DFT results

InBi, slab cut parallel to the (110) plane, ~10 Å thick, outermost Bi replaced by As by PW91 -> E_vac − E_CBM 4.46 eV
ordered Hf0.5Zr0.5O2, slab cut parallel to the (010) plane, ca. 10 Å thick, in the ordered crystal's own setting by HSE06@PBE -> E_vac − E_CBM 3.01 eV
HgZnSe2 (R3m), (11-20) surface, 10.4 Å film by PBEsol -> E_vac − E_CBM 4.60 eV
zincblende ZnS (F-43m), (110) face, 3.8 Å thin film by WC -> E_vac − E_CBM 3.29 eV [measured: electron affinity = 3.8 eV ((110) face, photoemission ionisation energy minus band gap)]
galena (PbS) (Fm-3m), (001) face, 12.1 Å thin film by HSE06@PBE -> E_vac − E_CBM 3.05 eV [measured: PbS (Fm-3m): electron affinity = 4.6 eV (300 K)]
CuGaAsBr (R3m), (11-20) face, 8.1 Å thin film by PBE+D4 -> E_vac − E_CBM 3.86 eV
β-GaS (P63/mmc), sheet, 4 layers by HSE06 -> E_vac − E_CBM 3.75 eV
2H-WS2 (P6_3/mmc), 2D form, N = 3 layers by rev-vdW-DF2 -> E_vac − E_CBM 4.22 eV [measured: WS2 (R3m): electron affinity = 3.62 eV (film, 1 layer, inverse photoemission with UPS)]
In2CS (R3m), (11-20) surface, 9.6 Å film by WC -> E_vac − E_CBM 4.46 eV
W2MoS3Se3 (Cm), sheet, 2 layers by PBE+D3(BJ) (remark: doubtful) -> E_vac − E_CBM 4.16 eV
InCu3O2 (R-3m), (0001) surface, 6.5 Å film by PBE -> E_vac − E_CBM 3.76 eV
ordered ZnS0.8Se0.2 (Cm), (010) face, 7.7 Å thin film by PBE -> E_vac − E_CBM 3.55 eV